First-principles data

| Formula | Symmetry | Method | Remark | Formation enthalpy [eV atom⁻¹] | lab value |
|---|---|---|---|---|---|
| ferroelectric LiNbO3 | R3c | LDA | doubtful: it includes the strain energy of another functional's geometry | -2.9 | formation enthalpy = -1342 kJ/mol, or -2.782 eV/atom (rhombohedral, powder, 298 K, oxide melt solution calorimetry with thermochemical cycle) |
| hexagonal BiAu2In | P-6m2 | PBEsol | - | -0.2 | - |